DFT results

GeSi$_3$ [No. 115], +3.6% biaxial strain in the (110) plane
functional: MS2
computed E$_g$: 0.37 eV

AlB2-type yttrium diboride
functional: revPBE
computed E$_g$: 0.00 eV
experiment: band gap = 0 eV (metallic, no gap)

wurtzite cadmium(II) sulfide
functional: GW (G0W0 from PBE)
computed E$_g$: 2.05 eV
experiment: band gap = 2.58 eV (at 1.3 K)

RuO2 [P42/mnm], -3% biaxial strain in the (001) plane
functional: DFT (PBE)
computed E$_g$: 0.00 eV
experiment: unstrained RuO2 (rutile, P42/mnm): band gap = 0 eV (metallic, no gap)

Al$_3$PAs$_2$ [No. 156], -2% biaxial strain in the (10-10) plane
functional: DFT (LDA)
computed E$_g$: 1.08 eV

γ-MoC [P-6m2], -1.5% uniaxial strain along [11-20]
functional: DFT (PBE)
computed E$_g$: 0.00 eV
experiment: unstrained MoC (NaCl type, Fm-3m): band gap = 0 eV (a metal, no gap)

GaBPSb [P3m1]
functional: HSE06@PBE
computed E$_g$: 1.26 eV

Zn$_2$Li$_5$ [No. 166]
functional: PW91
computed E$_g$: 0.00 eV

ZnO (zinc(II) oxide) [No. 216], +2.25% biaxial strain in the (001) plane
functional: GW (G0W0 from PBE)
computed E$_g$: 1.68 eV
experiment: unstrained ZnO (zinc blende, F-43m): band gap = 3.27 eV

CuAu-ordered AlGaN$_2$ [No. 115], +1% biaxial strain in the (001) plane
functional: HSE06@PBE
computed E$_g$: 4.11 eV

fluorite calcium difluoride, +4.5% biaxial strain in the (001) plane
functional: PBE0@PBE
computed E$_g$: 9.60 eV
experiment: unstrained CaF2 (Fm-3m): band gap = 11.8 eV

hcp rhenium [No. 194], at 5 GPa
functional: DFT (r2SCAN)
computed E$_g$: 0.00 eV
experiment: Re (P63/mmc) at ambient pressure: band gap = 0 eV (a metal, no gap)

ScCuSn [F-43m]
functional: WC
computed E$_g$: 0.00 eV

hexagonal Li3P [P63/mmc], -2% biaxial strain in the (0001) plane
functional: PBE0
computed E$_g$: 1.83 eV

Li2MgAg3 [P-3m1]
functional: PW91
computed E$_g$: 0.00 eV

PtCu2 [I4/mmm]
functional: DFT (LDA)
computed E$_g$: 0.00 eV

brucite (MgH$_2$O$_2$)
functional: hybrid DFT (HSE06)
computed E$_g$: 6.41 eV

ZnCdS$_2$ [No. 115]
functional: DFT (PBEsol)
computed E$_g$: 1.36 eV

3C-carborundum [No. 216], -0.5% biaxial strain in the (001) plane
functional: GW (G0W0 from PBE)
computed E$_g$: 2.17 eV
experiment: unstrained SiC (3C, F-43m): band gap = 2.2 eV (bulk)

NbSiAs [No. 129], -1.2% biaxial strain in the (001) plane
functional: DFT (PBEsol)
computed E$_g$: 0.00 eV
experiment: unstrained NbSiAs (PbFCl type, P4/nmm): band gap = 0 eV (a metal, no gap)

GaScN$_2$ [No. 166]
functional: hybrid DFT (HSE06)
computed E$_g$: 2.69 eV

C15 Cu$_2$Mg
functional: LAK
computed E$_g$: 0.00 eV
experiment: band gap = 0 eV (a metal, no gap)

Ni$_2$YSi$_2$ [No. 139]
functional: vdW-DF-cx
computed E$_g$: 0.00 eV

Al$_5$W [No. 182]
functional: DFT (r2SCAN)
computed E$_g$: 0.00 eV